First-principles data

When dhcp La [P63/mmc] is calculated with r2SCAN, the lattice constant a is 3.781 Å and the lattice constant c is 12.035 Å. As measured, La (P63/mmc) has a = 3.774, c = 12.171 Å (α, hexagonal).
We ran rev-vdW-DF2 on Y-124 (Y-124) and found that its volume is 13.5 Å³/atom. In experiments on it, the volume is 13.49 Å³/atom (295 K, diffraction).
When zirconium trichloride (ZrCl3) [No. 193] is calculated with vdW-DF3-opt2, the spin moment of Zr is 0.00 μB.
When ilmenite-type nickel titanate (on the r2SCAN+U structure) is calculated with LC-ωPBE, the calculated band gap is 9.57 eV.
When zircon-type lutetium phosphate [No. 141] is calculated with HSEsol, the bulk modulus is 166 GPa. Experimentally, it has a bulk modulus of 184 GPa (powder, high-pressure X-ray diffraction).
When palmierite-type strontium phosphate is calculated with r²SCAN+D4, the elastic constant C33 is 211 GPa, the elastic constant C44 is 49.9 GPa and the elastic constant C66 is 48.8 GPa.
When alpha-manganese arsenide [No. 194] is calculated with PBEsol, the lattice constant c is 5.287 Å. As measured, it has a = 3.724, c = 5.706 Å (α, NiAs type).
When D022 TaPd3 is calculated with r²SCAN+D3, the lattice constant a is 3.875 Å and the lattice constant c is 7.967 Å. Experimentally, it has a = 3.88, c = 7.978 Å (D022).
We ran PBEsol on chalcopyrite magnesium silicon phosphide and found that its formation energy is -0.41 eV/atom.
We ran PBE0 on Rh2VSn [No. 139] and found that its volume is 15.2 Å³/atom. Experiment gives it a volume of 15.04 Å³/atom (diffraction).
When CsCl-type cesium iodide [No. 221] is calculated with LDA, the TO phonon at Γ is 68.3 cm⁻¹. In experiments on it, the zone-centre TO phonon is 62 cm⁻¹ (infrared reflectivity oscillator fit).
When Ba2SmInSe5 [No. 36] is calculated with BLYP, the lattice constant a is 4.407 Å, the lattice constant b is 19.812 Å and the lattice constant c is 13.814 Å. In experiments on it, a = 4.287, b = 18.805, c = 13.25 Å (153 K, diffraction, on the paper's own axes).
When strontium thiogallate (SrGa2S4) [No. 70] is calculated with RPBE, the calculated least direct gap is 3.00 eV.
When LaAuSb2 [No. 129] is calculated with PBE, the volume is 26.6 Å³/atom. Experimentally, it has a volume of 25.66 Å³/atom (diffraction).
When Co2TiSi [No. 225] is calculated with PBE, the spin moment of Ti is 0.01 μB.
When B2 TiNi [Pm-3m] is calculated with PBE, the isotropic shear modulus is 29.9 GPa, the isotropic Young's modulus is 84.6 GPa, the isotropic Poisson's ratio is 0.412, the elastic constant C11 is 180 GPa, the elastic constant C12 is 151 GPa and the elastic constant C13 is 151 GPa. As measured, it has a Young's modulus of 83 GPa (austenite, approximate), a Poisson's ratio of 0.33 (austenite, typical value for wire), a C11 of 180 GPa (B2) and a C12 of 150 GPa (B2). As measured, TiNi (phase not stated) has a shear modulus of 27 GPa (parent (austenite) phase).